Computed values

At the PET-OMat-S (machine-learned potential) level, orthorhombic Fe$_{2}$MnNi$_{3}$ [Pmmm, no. 47] (ε$_{biax}$ = -2.4% in the (100) plane) shows a V/N of 11 Å^3/atom.
According to PET-OMAD-S+D3(BJ) (machine-learned potential), orthorhombic SiS2 [Ibam] (at 8 GPa) (remark: doubtful: it relaxed to a cell whose proportions differ from the given one's by over 8%) has a V/N of 18 Å^3/atom. In experiments on SiS2 (Ibam) at ambient pressure, the volume is 24.65 Å³/atom (diffraction).
According to LDA, ScI3O9 [P63] has a V/N of 14 Å^3/atom. Experiment gives ScI3O9 (R-3) a volume of 14.67 Å³/atom (diffraction).
At the PBE+D3(BJ) level, trigonal MoSe$_{4}$W [P$\bar{3}$m1, no. 164] (ε$_{biax}$ = +1.5% in the (0001) plane) shows a V/N of 20 Å^3/atom.
According to MACE-MPA-0 (machine-learned potential), trigonal CoGaNa$_{2}$O$_{4}$ [P$\bar{3}$m1, no. 164] (at 5 GPa) has a V/N of 10 Å^3/atom.
At the SevenNet-0+D3(BJ) (machine-learned potential) level, orthorhombic sodium disilicate (Na$_{2}$Si$_{2}$O$_{5}$) [Ccc2, no. 37] shows a V/N of 14 Å^3/atom. Experimentally, Na2Si2O5 (P21/c) has a volume of 13.09 Å³/atom (diffraction).
According to PET-OMAD-S (machine-learned potential), tetragonal CaO$_{6}$SrZr$_{2}$ [P4/mmm, no. 123] (at 10 GPa) has a V/N of 13 Å^3/atom.
According to MACE-MPA-0 (machine-learned potential), monoclinic zinc metagermanate (ZnGeO$_{3}$) [C2/m, no. 12] has a V/N of 11 Å^3/atom.
At the MACE-MPA-0 (machine-learned potential) level, cubic CuGeLi$_{2}$ [F$\bar{4}$3m, no. 216] shows a V/N of 13 Å^3/atom.
According to PBEsol, Cr2As [P4/nmm] (remark: doubtful) has a V/N of 13 Å^3/atom. In experiments on it, the volume is 13.64 Å³/atom (diffraction).
According to SevenNet-l3i5 (machine-learned potential), Ti2YAl3O9 [Cmmm] has a V/N of 10 Å^3/atom.
According to PBE, tetragonal NbO$_{6}$PbSr$_{2}$ [P4/mmm, no. 123] has a V/N of 15 Å^3/atom.
According to r2SCAN, monoclinic NbO$_{10}$TaV$_{2}$ [Pm, no. 6] (ε$_{biax}$ = +2.4% in the (100) plane) has a V/N of 13 Å^3/atom.
At the WC level, orthorhombic AlGa$_{2}$Sb$_{3}$ [Imm2, no. 44] (at 8 GPa) shows a V/N of 26 Å^3/atom.
According to PET-OMAD-S (machine-learned potential), cubic magnesium silicide has a V/N of 21 Å^3/atom. When it is measured, the volume is 21.34 Å³/atom (diffraction).
At the PBE level, rhombohedral silver tantalate (AgTaO$_{3}$) [R$\bar{3}$c, no. 167] shows a V/N of 12 Å^3/atom. Experiment gives AgTaO3 (R3c) a volume of 12.10 Å³/atom (diffraction).
According to r2SCAN, wurtzite gallium nitride (ε$_{biax}$ = +1.2% in the (0001) plane) has a V/N of 12 Å^3/atom. As measured, unstrained GaN (P63mc) has a volume of 11.52 Å³/atom (diffraction).
At the PET-OMAD-S (machine-learned potential) level, monoclinic Cd$_{2}$MgTe$_{4}$Zn [Cm, no. 8] (ε$_{biax}$ = +2% in the (001) plane) shows a V/N of 33 Å^3/atom.
At the PET-OMat-S (machine-learned potential) level, hexagonal Cd$_{3}$In$_{3}$Y$_{2}$ [P$\bar{6}$m2, no. 187] shows a V/N of 28 Å^3/atom.
At the r2SCAN level, tetragonal Al$_{3}$GaIn$_{2}$P$_{6}$ [P$\bar{4}$m2, no. 115] shows a V/N of 22 Å^3/atom.
At the PET-MAD-S 1.6+D3(BJ) (machine-learned potential) level, Sr2ZrTiO6 [Fm-3m] shows a V/N of 13 Å^3/atom.
At the PBE level, rhombohedral CN$_{3}$Ti$_{4}$ [R$\bar{3}$m, no. 166] (ε$_{biax}$ = -4.5% in the (0001) plane) shows a V/N of 9 Å^3/atom.
According to MACE-MPA-0 (machine-learned potential), monoclinic FeGeO$_{6}$Si [P2, no. 3] has a V/N of 17 Å^3/atom.
According to PBE+D3(BJ), hexagonal ReSSe [P$\bar{6}$m2, no. 187] has a V/N of 18 Å^3/atom.